Simulation summary

| Compound | Space group | Case | Functional | Remark | Result | expt. |
|---|---|---|---|---|---|---|
| cadmium zinc selenide CdZn5Se6 | P3m1, trigonal | at the lattice parameters of MgZn5Se6 | optB86b-vdW+U | - | computed E_gap 1.02 eV | unstrained CdZn5Se6 (alloy, F-43m): band gap = 2.43 eV (295 K, free-exciton photoluminescence) |
| intermetallic LaCd5 | P6/mmm, hexagonal | - | PBEsol | without LO-TO splitting | highest-frequency Γ mode without LO–TO splitting 179 1/cm | - |
| titanium aluminum bismuth antimonide Ti8Al2BiSb | P-1, triclinic | - | HSE06 | - | computed E_gap 0.00 eV | - |
| intermetallic MoIr2Al | P4/mmm, tetragonal | - | AM05 | - | atomic volume 13.9 Å³ per atom | - |
| Cd2Al2SiGeN6 | P1 | - | SevenNet-l3i5 (machine-learned potential) | - | E_form -0.68 eV atom⁻¹ | - |
| Al3TaO7 | C2221 | - | r2SCAN+rVV10 | - | average electron effective mass 1.09 mₑ | - |
| Cd2Li2Rb2Se3S | C2, monoclinic | - | PBEsol+D3 | - | computed E_gap 1.52 eV | - |
| InGaAlN3 | P3m1 | - | PBEsol | doubtful | static k value 11.2 | - |